[r2SCAN+rVV10] Al4AsIn2N5 [P3m1]: density of states within about 0.4 eV of the Fermi level = 0.098 states/eV per atom
[PBE] O4TaV [P-421m]: density of states within about 0.4 eV of the Fermi level = 0.317 states/eV per atom, spin polarisation near the Fermi level = 97.69 %, largest spin moment on one atom = 1.720 μB
[PBE] As3Ga6PSb2 [P3m1]: density of states within about 0.4 eV of the Fermi level = 0.439 states/eV per atom
[LDA] Hf2NbO8Zr [Pmm2], -0.75% [100] uniaxial strain (remark: doubtful): density of states within about 0.4 eV of the Fermi level = 0.258 states/eV per atom
[PBE] Al2C4Nb3Ti3 [P-3m1], -1.5% (10-10) biaxial strain: density of states within about 0.4 eV of the Fermi level = 0.316 states/eV per atom, energy relative to the unstrained cell = 8.027 meV/atom, mean in-plane stress, positive in tension = -6.215 GPa
[PBEsol] CuMnSb [I-4m2], uniaxially strained by +2% along [001], zero transverse strain: density of states within about 0.4 eV of the Fermi level = 0.397 states/eV per atom, largest spin moment on one atom = 3.873 μB, energy relative to the unstrained cell = 2.333 meV/atom, uniaxial stress, positive in tension = 2.235 GPa [experiment: CuMnSb (F-43m): ordered moment = 3.9 μB (for Mn, at a low temperature, by neutron diffraction, on a powder and a single crystal)]
[PBE] La2Ni7 [R-3m], +1% (0001) biaxial strain: density of states within about 0.4 eV of the Fermi level = 0.952 states/eV per atom
[LDA] Cu2ZnZr3 [Fd-3m], 9 GPa: density of states within about 0.4 eV of the Fermi level = 0.924 states/eV per atom
[LDA] GePd4Si3 [P21/m]: density of states within about 0.4 eV of the Fermi level = 0.269 states/eV per atom
[PBE+D3(BJ)] Mo3S6Se2Ta [Pm], +1% (001) biaxial strain (remark: doubtful): density of states within about 0.4 eV of the Fermi level = 0.246 states/eV per atom
[PBE] Hf2NbS8Zr [P-3m1], -2% (0001) biaxial strain: density of states within about 0.4 eV of the Fermi level = 0.199 states/eV per atom
[PBE+D3(BJ)] cupric oxide (CuO) [P63/mmc], +3% (0001) biaxial strain (remark: doubtful): density of states within about 0.4 eV of the Fermi level = 1.061 states/eV per atom